First-principles data

crystal	symmetry	system	method	remark	result	measured
Zn2La4O	Fd-3m, #227	(110) surface	r²SCAN+rVV10	-	surface formation energy 1.13 J m⁻²	-
Cu2BaSe2	Pnma, #62	-	derived from a search for surface states (r²SCAN+rVV10)	may differ on a face or cut of like energy	surface-to-bulk band gap ratio (semilocal DFT) 100 %	-
Cu2CdSiSe4	Pmn21	-	r2SCAN	-	density ρ 5.40 g/cm³; energy above the lowest-energy combination of other phases -3 meV atom⁻¹; energy of cohesion 3.43 eV atom⁻¹	-
ZnLa2BaO5	I4/mcm, #140	-	G0W0 with the Bethe-Salpeter equation (from r²SCAN)	estimated for the indirect exciton, with the direct one at 5.12 eV	calculated optical energy gap from BSE on top of G0W0 4.87 eV	optical gap = 4.7 eV (roughly, from a Tauc plot for an indirect gap, at an unstated temperature, by diffuse reflectance, on a powder)
Ga2ZnO4	R-3, #148	-	r2SCAN	-	K0 134 GPa	Ga2ZnO4 (spinel, Fd-3m): bulk modulus = 233 GPa
Ba9Ca17PdO27	P3m1	-	PBEsol	the magnetic order is undecided	net spin moment 0.04 μB/atom	-
thortveitite-type Ca2As2O7	-	-	r2SCAN	-	cell volume per atom 14.4 A^3/atom	-
YB12	Fm-3m	-	r²SCAN+rVV10	-	cell volume per atom 8.1 A^3/atom	volume = 8.11 Å³/atom (diffraction)
ReIn17Se27	P1, #1	-	r²SCAN+rVV10	-	net spin moment 0.00 μB/atom	-
tetragonal PtS	-	(101) surface	r2SCAN	-	surface formation energy 0.93 J m⁻²	-
RuIn26N27	F-43m, #216	-	HSE06	-	density ρ 6.91 g/cm³; energy above the lowest-energy combination of other phases 155 meV atom⁻¹	-
AlMgLa3S7	P63, #173	-	r2SCAN	-	cell volume per atom 23.2 A^3/atom	-
Ni2Zr6N	C2/m, #12	-	r2SCAN	-	E_form -0.67 eV atom⁻¹	-
Ga4CdRh5	P4/mmm, #123	-	r2SCAN	-	signed spin polarisation of the current (majority +, minority −) 0.00 %; smallest principal value of the plasma frequency tensor 4.13 eV; ħω_p (largest principal component) 4.83 eV; ρ0λ 19.7 10⁻¹⁶ Ω m²; ρλ figure of merit along the optimum axis 18.2 10⁻¹⁶ Ω m²; ρλ figure of merit along the least favorable axis 23.6 10⁻¹⁶ Ω m²	-
HfNi2Sb	P63/mmc, #194	-	r2SCAN	-	E_form -0.54 eV atom⁻¹	-
2H-InSe	P63/mmc, #194	-	HSE06+D3	-	E_form -0.59 eV atom⁻¹	InSe (rhombohedral, R3m): formation enthalpy = -118 kJ/mol (298 K)